Computed values

formula & space group & case & theory & remark & calculated direct band gap [eV] & measured \\
\hline
KLaZr2O6 & I-42m & at 4.5 GPa & HSE06@PBE & - & 5.965 & - \\
GaAl2Sb3 & P3m1 & - & GW (G0W0@PBE) & - & 1.006 & - \\
SiO2 & I41/amd & - & HSE06@PBE & - & 8.936 & SiO2 (P42/mnm): optical gap 8.75 eV (single crystal, 290 K, optical absorption threshold) \\
β-KP2BiSe6 & - & - & DFT (r2SCAN) & - & 2.167 & - \\
K2PdC2 & P-3m1 & - & HSE06@PBE & - & 2.366 & smallest direct gap 2.55 eV (powder, diffuse reflectance) \\
MgZnSnO4 & Imma & - & DFT-LDA & - & 1.458 & - \\
MgSn5O6 & P4mm & +1.5% biaxial strain in the (001) plane & DFT-LDA & - & 1.487 & - \\
LiPOS & P3m1 & - & hybrid DFT (HSE06) & - & 2.353 & - \\
Cd2TiSnO6 & R3 & +1% biaxial strain in the (0001) plane & DFT-LDA & - & 2.165 & - \\
AgZnF3 & Pnma & on the lattice of NaZnF3 & DFT (PBEsol) & - & 1.220 & - \\
KLi3GeO4 & P-1 & -0.5% biaxial strain in the (001) plane & PBE0@PBE & - & 6.230 & - \\
SnO2 & P3_121 & - & HSE06@PBE & - & 3.292 & SnO2 (P42/mnm): band gap 3.5 eV (approximate) \\
alpha-Al2O3 & R-3c & -3.6% biaxial strain in the (0001) plane, other dimensions held & DFT (PBE) & - & 6.761 & unstrained Al2O3 (α (sapphire), R-3c): band gap 8.8 eV \\
MoSSe & P-6m2 & +3% uniaxial strain along [11-20] & HSE06@PBE & - & 1.267 & - \\
GaAlO3 & R3c & +1.5% biaxial strain in the (0001) plane, other dimensions held & DFT (r2SCAN) & - & 4.447 & GaAlO3 (alloy, R-3c): band gap 6.45 eV (film, XPS energy-loss onset) \\
La2SSe2 & P-6m2 & +1.2% biaxial strain in the (10-10) plane & GW (G0W0@PBE) & - & 2.476 & - \\
ZnBAlS4 & I-4 & - & HSE06@PBE & - & 4.014 & - \\
Ge3Si & P-6m2 & -2% uniaxial strain along [0001] & SCAN & doubtful: the gap is so narrow that the bands may be crossed or inverted & 0.151 & - \\
GeSi3 & Fmm2 & +2% biaxial strain in the (100) plane, other dimensions held & DFT (PBE) & doubtful: the gap is so narrow that the bands may be crossed or inverted & 0.665 & - \\
YAl2GaN4 & Cmmm & - & PBE0 & - & 3.901 & - \\
HgCd2STe2 & P3m1 & - & hybrid DFT (HSE06) & - & 0.360 & - \\
Si2N2O & Cmc2_1 & - & DFT (PBEsol) & - & 4.955 & - \\
GeSi2N4 & P2_1/m & - & vdW-DF & - & 4.195 & - \\
HfZrGe2O8 & P2 & - & DFT (PBE) & - & 3.396 & - \\
Sc2Ge2Te5 & P-3m1 & +1% uniaxial strain along [1-100], other dimensions held & PBEsol0 & - & 1.683 & - \\
ordered Ge0.5Si2.5N4 & Pm & +2.4% uniaxial strain along [001], other dimensions held & GFN1-xTB (tight binding) & - & 3.661 & - \\
ZnPbO2 & P4mm & - & HSE06@PBE & - & 3.062 & - \\
GeBi2Te4 & R-3m & - & r²SCAN+rVV10 & - & 0.895 & band gap 0.18 eV \\
InN & - & -1.5% uniaxial strain along [0001] & HSEsol & - & 0.736 & unstrained InN (P63mc): band gap 0.7 eV (300 K, direct) \\
BiAsO4 & I4_1/a & +2% biaxial strain in the (001) plane, other dimensions held & DFT (PBE) & - & 2.727 & - \\
rock-salt NaCl & Fm-3m & - & DFT (PBE) & - & 4.977 & band gap 8.75 eV (at an uncertain temperature) \\
α-AlAsO4 & - & - & hybrid DFT (HSE06) & - & 5.729 & - \\